Task: estimate the GGA-PBEsol result for the point defect Al_Ga in MnCoGa₂ (I4/mmm, No. 139) (1-in-16 replacement).
Answer: lattice parameter a 3.858 angstrom, c-axis lattice parameter 6.563 angstrom, mean distance between the dopant and its 12 nearest neighbours 2.597 angstrom and ΔV_atom/V_atom -0.121 %

Q: What does r2SCAN meta-GGA give for the point defect Va_Zr[0] in ZrMnPt₂ (I4/mmm, No. 139) (32-atom host supercell, chemical potentials taken from the elemental phases)?
A: The defect formation enthalpy ΔH_f is 2.83 eV.

Q: What does HSEsol give for the point defect Se_S (site 2 of 3) in In₂S₃ (Pbam, No. 55) (1-in-24 replacement)?
A: The calculated maximum bandgap in the neighbourhood of the Fermi energy is 1.984 eV and the calculated energy separation between the highest filled and lowest empty states is 1.984 eV.
As measured, undoped In2S3 (beta, tetragonal, I41/amd) has a band gap of 2.0 eV (single crystal, optical absorption).

Q: What does r2SCAN+SOC give for a neutral Ag vacancy (6-fold site) in CsAgCl3 (I4/mmm) (40-atom cell)?
A: The density of states within about 0.4 eV of the Fermi energy is 0.272 states/eV per atom.

Q: What does DFT-LDA give for CsNaPo (P4/nmm) (remark: without LO-TO splitting)?
A: The highest optical phonon frequency at Γ is 172 1/cm.

Task: estimate the r2SCAN meta-GGA result for Cd₄HgSTe₄ (R3m, No. 160).
Answer: calculated direct band gap 0.345 eV

Q: What does PBEsol+D3 give for a two-dimensional (2D) nanosheet of GaBNP?
A: The CBM depth below vacuum is 4.08 eV.

Task: estimate the r2SCAN meta-GGA result for Cd substituting for Zn (next to 12 Ni, 1 Zn and 3 Zr) in ZrNi8Zn3 (P3m1) (1 in 9).
Answer: density of states within about 0.4 eV of the Fermi energy 0.957 states/eV per atom

Q: What does GGA-PBEsol give for Mg4Pd2GaAl (P-6m2)?
A: The density of states within about 0.2 eV of the Fermi energy is 0.322 states/eV per atom, the G_VRH is 43.18 GPa, the VRH-averaged elastic modulus E is 110.0 GPa, the c11 is 153.6 GPa, the c12 is 75.89 GPa and the c13 is 42.61 GPa.

Task: estimate the rev-vdW-DF2 result for Tl₂SnF₂BrCl₃ (C2, No. 5).
Answer: formation energy referenced to the C2/m phases of Tl₂SnF₂Cl₄ and Tl₂SnF₂Br₄ 0.930 meV per atom

Task: estimate the HSE06 hybrid DFT result for the point defect C_O (next to 2 Ga and 1 Ir) in IrGaO₄ (I4₁md, No. 109) (dopant: C, 12.5%).
Answer: density of states within about 0.4 eV of the Fermi energy 0.073 states/eV per atom

Q: What does r2SCAN meta-GGA give for vanadium incorporated on the Al sublattice (next to 1 N) in Al₆C₃N₂ (R3̄m, No. 166) (1-in-24 replacement) (remark: doubtful: the moment doesn't fit the electron count, so bands are partly filled on this k-mesh)?
A: The total spin moment per cell is 2.25 μ_B and the largest on-site spin moment is 1.534 μ_B.